Computed values

formula & space group & case & method & remark & result & experiment \\
\hline
TaRuC2 & P-6 & - & DFT-r2SCAN & - & density ρ 11.29 g/cm^3; average nearest-neighbor distance ⟨dNN⟩ 2.095 angstrom; cell length a 5.251 angstrom; unit cell dimension c 5.657 angstrom; average of the 6 shortest interatomic distances from the Ru site 2.135 angstrom & - \\
NaLiB2Cl8 & No. 38 & - & HSE06@PBE & - & calculated electronic band gap 6.93 eV & - \\
Pt4CuAl10 & No. 139 & - & EAM (force field) & - & lowest ω_opt(Γ) (< 0 if imaginary) -31.14 1/cm & - \\
TaNb3CO3 & No. 160 & - & DFT-PBE & - & density ρ 9.440 g/cm^3; average nearest-neighbor distance ⟨dNN⟩ 2.226 angstrom; cell length a 3.009 angstrom; unit cell dimension c 34.99 angstrom; average of the 6 shortest interatomic distances from the O site 2.325 angstrom & - \\
ordered Ge0.9Si0.1 & No. 160 & - & GFN1-xTB (tight binding) & without LO-TO splitting & highest optical phonon frequency at Γ 312 1/cm & - \\
Mo4AlSe8 & No. 216 & initialized in the F-43m phase & DFT-PBE & - & mean atomic volume 20.9 Å³/atom & - \\
Ge2Sc2Te5 & No. 164 & under biaxial strain of -1.2% in the (0001) plane & rVV10 & - & εzz (z normal to the (0001) plane) 0.894 % & - \\
ordered Cd0.5Hg0.5S & No. 156 & - & DFT (LDA) & - & mean atomic volume 24.2 Å³/atom & - \\
Tl9Sb2AsS9 & No. 156 & - & HSE06@PBE & - & calculated lowest direct bandgap 2.095 eV & - \\
AgBiS2 & No. 166 & - & PBE+D3(BJ) & - & mean atomic volume 21.8 Å³/atom & AgBiS2 (P-3m1): volume 22.79 Å³/atom (diffraction) \\
CuGaS2 & No. 194 & - & SevenNet-l3i5 (machine-learned potential) & - & lowest ω_opt(Γ) (< 0 if imaginary) 16.30 1/cm & - \\
CrPS4 & - & 2D sheet, under an in-plane biaxial strain of -0.5% & DFT-PBE & - & largest atomic spin magnetic moment 3.119 μ_B & - \\
Ba4HfO6 & No. 167 & under biaxial strain of +1% in the (0001) plane & PBE0@PBE & - & calculated lowest direct bandgap 5.344 eV & - \\
Ti3Ru2Al3 & No. 25 & - & revTPSS & - & magnetization M 0.08 Bohr magnetons per atom & - \\
Y2Fe3Co5B2 & No. 191 & - & DFT-PBE & - & largest atomic spin magnetic moment 1.960 μ_B & - \\
Ni2CuSn & No. 40 & +2.4% (001) biaxial strain, out-of-plane dimension fixed & DFT-PBE & - & density of states within about 0.2 eV of the Fermi energy 0.629 states/eV per atom & - \\